r2SCAN predicts that Mg2CoSi2O7 in P-42_1m has a maximum local spin moment of 2.670 μ_B.

PBE gives the Ni-Cu-In compound Ni2Cu9In9 in P2/m a maximum local spin moment of 0.000 μ_B.

r2SCAN predicts that CrHfCN in Cm has a maximum local spin moment of 2.611 μ_B.

r2SCAN predicts that colquiriite-type LiCaCrF6 (moments aligned ferromagnetically) has a maximum local spin moment of 2.846 μ_B.

PBE+U predicts that ordered Ba0.75Ca0.25MnF4 in Cm has a maximum local spin moment of 4.670 μ_B.

PBE+U gives BaCdFe4O8 (barium cadmium iron oxide) in Imm2 a maximum local spin moment of 4.120 μ_B.

In experiments on MnCu4In (P63mc), the ordered moment is 4.5 μB (for Mn, at 22 K, by neutron diffraction). PBE predicts that the Mn-Cu-In compound MnCu4In in P6_3mc has a maximum local spin moment of 3.950 μ_B.

PBE+U predicts that BaMn3Cr4O12 (barium manganese chromium oxide) in Im-3 has a maximum local spin moment of 3.960 μ_B.

PBE+U gives Li3Mn3O4F4 in C2/m a maximum local spin moment of 3.930 μ_B.

PBEsol gives the Ru-Ir-Ni compound RuIrNi in P3m1 (remark: doubtful) a maximum local spin moment of 0.001 μ_B.

r2SCAN predicts that K4Mn3O6 in P-1 has a maximum local spin moment of 3.530 μ_B.

LDA predicts that TiVO4 (titanium vanadium oxide) in Pmn2_1 (shear strain of +4.5% between the [001] and [100] directions) has a maximum local spin moment of 0.813 μ_B.